Simulation summary

LDA run on MgSnSSe in R3m finished: V/N = 22 Å^3/atom
PBE run on Bi₂FeRuO₆ in R3 finished: V/N = 13 Å^3/atom
PET-OMat-S (machine-learned potential) run on Hf₄Tl₂Sn in Cmmm finished: V/N = 22 Å^3/atom
SevenNet-0 (machine-learned potential) run on MgZnF₄ in P4̄2₁m finished: V/N = 12 Å^3/atom
r²SCAN run on rocksalt InSe finished: V/N = 25 Å^3/atom
PET-MAD-S 1.6 (machine-learned potential) run on ZnGeN₂ in P2₁/c finished: V/N = 12 Å^3/atom; vs experimental value: ZnGeN2 (Pna21): volume 11.40 Å³/atom (diffraction)
PBEsol run on AlIn3N4 in P-43m finished: V/N = 14 Å^3/atom
PET-OMat-S (machine-learned potential) run on PdNiGeSi in Pmc2₁ finished: V/N = 14 Å^3/atom
PBE run on SrAuAs in P63/mmc finished: V/N = 25 Å^3/atom
LDA run on Mg₂CdZnS₃O in Pm finished: V/N = 19 Å^3/atom
PBE+D3(BJ) run on InPN₂ in P3m1 finished: V/N = 14 Å^3/atom
PBE run on Ba₄Hf₂Zr₂S₁₁O in I4/mmm finished: V/N = 25 Å^3/atom
LDA run on AlInO₃ in R3c finished: V/N = 10 Å^3/atom
MACE-MPA-0+D3(BJ) (machine-learned potential) run on ZnCdHfGeO₆ in R3 finished: V/N = 11 Å^3/atom
r²SCAN run on Ir₄NiPd₃Ge₃Si₅ in Pm finished: V/N = 15 Å^3/atom
PBE run on CoNb₂O₆ in C2/m finished: V/N = 13 Å^3/atom; vs experimental value: CoNb2O6 (Pbcn): volume 11.32 Å³/atom (diffraction)